First-principles data

Calculations on LaNi (P63/mmc) with DFT-LDA yield a DOS near E<sub>F</sub> (about ±0.2 eV) of 0.927 states/eV per atom and a Fermi-surface average of v<sub>F</sub> of 3.713 10⁵ m/s.

With r²SCAN, we obtain for triclinic Ti<sub>10</sub>SeS<sub>7</sub> (#1) (on the lattice of Pt10SeS7) a DOS near E<sub>F</sub> (about ±0.4 eV) of 0.855 states/eV per atom.

Calculations on fcc Ag with r²SCAN yield a DOS near E<sub>F</sub> (about ±0.2 eV) of 0.258 states/eV per atom, a Fermi-surface average of v<sub>F</sub> of 14.71 10⁵ m/s, a Voigt–Reuss–Hill shear modulus of 30.09 GPa, an E<sub>VRH</sub> of 82.38 GPa, an elastic constant C<sub>11</sub> of 126.0 GPa and an elastic constant C<sub>12</sub> of 94.13 GPa. In experiments on Ag (Fm-3m), the shear modulus is 29 GPa (polycrystal, cast block, average over directions, torsion), the Young's modulus is 83 GPa (polycrystal, annealed, commercial purity), the C11 is 124 GPa (single crystal, 300 K) and the C12 is 92 GPa (fcc).

Calculations on tetragonal SrCdCr<sub>2</sub>O<sub>8</sub> (#119) with LAK yield a calculated E<sub>gap</sub> of 2.5 eV.

With LAK, we obtain for cubic BaBi<sub>2</sub>O<sub>4</sub> (#227) a calculated E<sub>gap</sub> of 1.7 eV.

Calculations on rhombohedral Al<sub>5</sub>SeP<sub>4</sub> (#166) with HSE yield a DOS near E<sub>F</sub> (about ±0.2 eV) of 0.108 states/eV per atom.

With GGA-PBEsol, we obtain for orthorhombic SrRuO<sub>3</sub> (#74) (+1% biaxial strain in the (010) plane) a total magnetic moment per atom of 0.4 μB/atom. Measurements on unstrained SrRuO3 (Pnma) find a saturation moment per atom of 0.32 μB.

Calculations on orthorhombic Sr<sub>2</sub>Ga<sub>2</sub>Bi (#65) with GGA-PBEsol yield an atomic volume of 28 Å³/atom.

With HSE, we obtain for trigonal KAg<sub>3</sub>ZnC<sub>6</sub>N<sub>6</sub> (#149) (on the lattice of KAg3CdC6N6) a calculated smallest direct gap of 4.116 eV.

Calculations on cubic FeRh<sub>2</sub>In (#225) with PET-OMat-S (machine-learned potential) yield an atomic volume of 15 Å³/atom.

Calculations on Zn4S2SeTe (Pm) (-1.6% biaxial strain in the (001) plane) with GGA-PBEsol yield a directionally averaged hole effective mass (harmonic mean) of 0.281 m_e, a ΔE vs. the undeformed cell of 4.263 meV/atom and a mean biaxial stress (tension positive) of -1.953 GPa.

Calculations on triclinic C<sub>4</sub>N<sub>5</sub>Se<sub>3</sub> (#2) with rVV10 (remark: doubtful: the average over energy may be far from the value at the Fermi level itself, and can even change the other way) yield a DOS near E<sub>F</sub> (about ±0.4 eV) of 0.189 states/eV per atom.

With r²SCAN, we obtain for tetragonal In<sub>5</sub>GaSe<sub>8</sub> (#82) an atomic volume of 27 Å³/atom.

With GGA-PBEsol, we obtain for trigonal Cr<sub>2</sub>TiW<sub>2</sub>N<sub>5</sub> (#156) (+1% biaxial strain in the (0001) plane) an a-axis lattice constant of 2.825 Å, a unit-cell edge length c of 13.45 Å, a ρ<sub>calc</sub> of 10.53 g/cm³, a ⟨d<sub>NN</sub>⟩ of 2.097 Å, a smallest first-neighbour distance of titanium of 2.130 Å and a d<sub>max</sub> from Ti to its first coordination shell of 2.177 Å.

Calculations on monoclinic Ca<sub>4</sub>PbSeI<sub>2</sub> (#10) with GGA-PBEsol yield a formation energy of -1.3 eV per atom.

With GGA-PBEsol, we obtain for tetragonal Fe<sub>6</sub>PtGe (#123) (remark: doubtful) a unit-cell edge length c of 6.818 Å.